At the r2SCAN+U level, Sr2YCu2CoO7 in Fmmm, no. 69 shows a V/N of 13 Å³/atom. Measurements on Sr2YCu2CoO7 (Ima2) find a volume of 12.93 Å³/atom (diffraction).
At the r2SCAN level, intermetallic Sr3Au8Sn3 in Pnnm, no. 58 shows a V/N of 23 Å³/atom. Experiment gives it a volume of 22.72 Å³/atom (273 K, diffraction).